Calculated properties

We ran HSE on rhombohedral CrCl₃ and found that its net magnetization is 0.8 μ_B/atom. In the lab, it shows a saturation moment per atom of 0.72 μB (in a saturating field, magnetometry).

We ran GGA-PBEsol on the L12 Co₃Ta (111) surface in Pm-3m, no. 221 (film 6.2 angstroms in thickness) and found that its specific surface energy is 3.1 J m⁻².

We ran GGA-PBEsol on ZrN in P6₃/mmc, no. 194 and found that its unit-cell parameter a is 3.163 angstrom, its cell length c is 5.438 angstrom, its density is 7.415 g/cc, its average nearest-neighbor distance ⟨d_NN⟩ is 2.277 angstrom and its min. internuclear distance is 2.277 angstrom. In the lab, ZrN (B1, Fm-3m) shows a density of 7.3 g/cm³ (X-ray).

We ran EAM (force field) on Mo₂W₅ in C2/m, no. 12 and found that its isotropic shear modulus μ (Hill approximation) is 147.3 GPa and its VRH Young's modulus is 378.5 GPa.

When a (110)-oriented surface of nantokite (CuCl) (film 9.4 angstroms in thickness) is calculated with PET-OMat-S+D3(BJ) (machine-learned potential), the specific surface energy is 0.2 J m⁻².

When a (001)-oriented slab of CuNi (~8 Å thick ({311} of the parent cubic lattice), outermost Cu replaced by Ag) is calculated with r²SCAN, the electronic density of states near the Fermi level (within about 0.2 eV) is 0.797 states/eV per atom, the spin polarization near the Fermi level is -60.02 % and the highest spin moment of any atom is 0.585 μB.

When the SnBaGe₂ (001) surface in Cmcm, no. 63 (film 7.8 angstroms in thickness) is calculated with r²SCAN, the calculated energy band gap is 0.0 eV.

When the corundum-type Ga₂O₃ (0001) surface (film 4.5 angstroms in thickness) is calculated with revPBE (remark: doubtful: it includes the strain energy of another functional's geometry), the specific surface energy is 1.2 J m⁻².

When the (11-20) surface of ferroelectric LiNbO3 in R3c (7.8 Å film) is calculated with HSE06@PBE, the ionization potential (IP) is 8.3 eV.

When Teᵢ⁰ in rock-salt CaTe in Fm-3m, no. 225 (supercell of 32 atoms) is calculated with HSE06@PBE (remark: doubtful: the step to a band edge, which was taken from another method's bands, may not hold here), the calculated maximum bandgap in the neighbourhood of the Fermi energy is 2.255 eV and the calculated energy of the lowest unoccupied state relative to the highest occupied state is 2.255 eV. As measured, undoped CaTe (Fm-3m) has an optical gap of 4.1 eV.

We ran GGA-PBE on the NbAlO₄ (010) surface in Pnc2, no. 30 (film 11.5 angstroms in thickness) and found that its calculated E_g^dir is 3.086 eV.

When Va_Sb⁰ in Au₃Y₃Sb₄ in I-43d, no. 220 (supercell of 40 atoms) is calculated with HSEsol, the total spin moment per cell is 1 μB and the highest spin moment of any atom is 0.051 μB.

We ran GGA-PBEsol on Pt_Ni in rhombohedral Ni₃C (1/24 substitution) and found that its electronic density of states near the Fermi level (within about 0.4 eV) is 0.591 states/eV per atom.

We ran GGA-PBE on Va_B⁰ in BN in Fmm2, no. 42 (24-atom cell, N-rich growth conditions) (remark: doubtful: it includes the strain energy of another functional's geometry) and found that its defect formation enthalpy ΔH_f is 7.2 eV.

When the WTaTi₂N₂ (110) surface in P4mm, no. 99 (film 4.3 angstroms in thickness) is calculated with GGA-PBE, the E_vac − E_F is 3.8 eV.

When Va_Al⁰ in Al₂Ni in P-3m1, no. 164 (27-atom cell, Ni-rich growth conditions) is calculated with PET-OMat-S (machine-learned potential), the defect formation enthalpy ΔH_f is 1.2 eV.

When the Si₂CN₄ (100) surface in Aea2, no. 41 (film 13.8 angstroms in thickness) is calculated with PW91, the ionization potential (IP) is 6.6 eV.

When the Zn₂CdMgO₄ (11-20) surface in P3m1, no. 156 (film 6.7 angstroms in thickness) is calculated with PBEsol+D3(BJ), the ionization potential (IP) is 5.9 eV.

When the (11-20) surface of MgZn2O3 in P3m1 (9.8 Å film) is calculated with r2SCAN+D3(BJ)-ATM, the calculated E_g^dir is 2.117 eV. Experiment gives MgZn2O3 (alloy, P63mc) a band gap of 3.99 eV (film, optical transmission).

When the Ga₂InAu₂ (0001) surface in P6₃/mmc, no. 194 (film 19.3 angstroms in thickness) is calculated with LDA, the electronic density of states near the Fermi level (within about 0.2 eV) is 0.388 states/eV per atom.

When Ga₂In₃P₃As₂ in Cm, no. 8 is calculated with PET-MAD-S 1.6 (machine-learned potential), the enthalpy of formation is -0.4 eV per atom.

When a two-dimensional structure of 2H-WTe₂ (2L) is calculated with rev-vdW-DF2, the harmonic mean of the directional hole effective masses is 0.415 m₀.

We ran r²SCAN on Va_Al⁰ in AuAl₂ in I4/mcm, no. 140 (supercell of 24 atoms) and found that its electronic density of states near the Fermi level (within about 0.4 eV) is 0.343 states/eV per atom.

When Ge substituting for Si in ZnSiN2 in R3m (1 in 7) is calculated with optB88-vdW, the calculated maximum bandgap in the neighbourhood of the Fermi energy is 0.565 eV and the calculated energy of the lowest unoccupied state relative to the highest occupied state is 0.565 eV.

We ran optB88-vdW on a (11-20)-oriented slab of ordered In₀.₅Al₀.₅P (~8 Å slab cut parallel to the {110} planes of the cubic parent structure) and found that its ionization potential (IP) is 5.7 eV.

When a two-dimensional structure of Pt₃S₂Se₄ in C2/m, no. 12 (1 monolayer) is calculated with PBE+D3(BJ), the ionization potential (IP) is 5.8 eV.

We ran GGA-PBEsol on Va_Hf⁰ in Co₂Hf in Fd-3m, no. 227 (supercell of 24 atoms) and found that its mean radial displacement of the defect's first coordination shell (positive outward) is -0.043 angstrom and its maximum atomic displacement in the host lattice is 0.443 angstrom.

We ran GGA-PBE on B substituting for Si (site 5 of 5) in GeSi5 in P2/m (10% B) and found that its calculated maximum bandgap in the neighbourhood of the Fermi energy is 0.372 eV and its calculated energy of the lowest unoccupied state relative to the highest occupied state is 0.000 eV.

We ran GGA-PBEsol on TaSiC₂ in R3m, no. 160 and found that its V/N is 12 Å^3/atom.

When the CuCo (10-10) surface in P-3m1, no. 164 (film 4.3 angstroms in thickness) is calculated with MACE-MPA-0 (machine-learned potential), the specific surface energy is 1.8 J m⁻².

When GeSi₂N₄ in Pm, no. 6 is calculated with LDA, the calculated maximum bandgap in the neighbourhood of the Fermi energy is 3.820 eV and the calculated energy of the lowest unoccupied state relative to the highest occupied state is 3.820 eV.

We ran MACE-MPA-0 (machine-learned potential) on Bi_Se (site 1 of 4) in ordered Hf₀.₅Zr₀.₅Se₂ in P-3m1, no. 164 (1/24 substitution) (remark: doubtful: it includes the strain energy of another functional's geometry) and found that its substitution energy is 2.1 eV.